Q: What does r²SCAN+D3(BJ) give for CuLaOSe (space group P4/nmm) (under biaxial strain of -1.5% in the (110) plane)?
A: The calculated E$_{g}$^dir is 1.813 eV.
As measured, unstrained CuLaOSe (P4/nmm) has a band gap of 2.82 eV.